ZnO2H2 (Cmc21, No. 36); r2SCAN+rVV10; atomic volume 8.7 Å³/atom [experiment: ZnO2H2 (P212121): volume 10.69 Å³/atom (diffraction)]
EuHgPb (P63mc); r²SCAN; maximum local moment m_max 6.92 Bohr magnetons; μ_0M_s 0.00 T; modulus of the electron spin polarization P(E_F) 0.0 %; E(lowest non-FM order) − E(FM) -1 meV per magnetic atom
Al; r²SCAN; atomic volume 15.9 Å³/atom [experiment: volume 16.60 Å³/atom (diffraction)]
alpha-NaAlO2 (R-3m); HSE06; calculated smallest direct gap 6.90 eV
LiFeSe2 (Pna21); HSE06; calculated smallest direct gap 2.20 eV; density 3.90 g/cc
CaCdC2O6 (R32, No. 155); DD-RSH-CAM with spin-orbit coupling; calculated band gap 7.91 eV
L10 MnIr (P4/mmm); PBE; enthalpy of formation -0.32 eV per atom
lead platinum fluoride (PbPtF6) (R-3m, No. 166); PBE; enthalpy of formation -1.77 eV per atom